Computed values

[r²SCAN] Cs₂MnS₂ (Ibam, #72): computed E_g = 2.02 eV
[SevenNet-l3i5 (machine-learned potential)] PtCo3SiGe3 (Pm): modulus of rigidity (Hill average) = 35.81 GPa, Young's modulus (Voigt–Reuss–Hill average) = 99.82 GPa
[SCAN] NbW (Cmmm, #65), at p = 12 GPa: electronic DOS in a window of about ±0.2 eV centered on the Fermi energy = 0.546 states/eV per atom
[MACE-MPA-0 (machine-learned potential)] IrNiGeSi (Pmn21): volume = 14.2 A^3/atom
[LDA] AlBN2 (P-4m2), -2.4% biaxial strain in the (001) plane: static dielectric constant = 9.4
[SevenNet-l3i5 (machine-learned potential)] low cristobalite (silica): total energy with respect to the P6322 structure = -1.80 meV/atom
[PBE+D3(BJ)] W2Se3Te (P3m1): volume = 20.9 A^3/atom
[mBJ] Na2AlInSi4O12 (C2), -1.2% biaxial strain in the (001) plane: conduction-band effective mass = 0.53 m_e
[r²SCAN] nickeline (nickel arsenide) (P6₃/mmc, #194), biaxially strained by -2.4% in the (0001) plane: volume = 13.8 A^3/atom; vs measured: unstrained NiAs (P63/mmc): volume = 14.07 Å³/atom (diffraction)
[GGA-PBEsol] CO₄Si (F222, #22): volume = 10.6 A^3/atom
[PET-OMat-S (machine-learned potential)] C₅NbSi₄ (R3m, #160) (remark: without LO-TO splitting): ω_max(Γ) = 843 cm^-1
[LDA] strontium bromide (SrBr₂) (P4₂/mnm, #136): computed E_g = 4.06 eV
[GGA-PBE] GaO₃Sc (R3c, #161), under uniaxial strain of +0.8% in the [112̄0] direction: unit-cell edge length a = 5.226 Å, lattice constant c = 13.94 Å, theoretical density = 4.889 g/cm^3, average nearest-neighbour interatomic distance = 1.980 Å, shortest O–neighbor distance in the first coordination shell = 1.953 Å, longest O–X distance (X = first-shell neighbor) = 2.191 Å
[rev-vdW-DF2] lithium metaphosphate (LiPO₃) (R3m, #160): lowest Γ-point phonon frequency excluding acoustic modes (imaginary reported as negative) = -53.21 cm^-1
[GGA-PBE] hexagonal iron telluride (P6₃/mmc, #194) (remark: doubtful): volume = 17.3 A^3/atom; vs measured: volume = 17.67 Å³/atom (diffraction)
[PET-OMat-S (machine-learned potential)] AlGa₂P₄Ti (Pm, #6): volume = 21.4 A^3/atom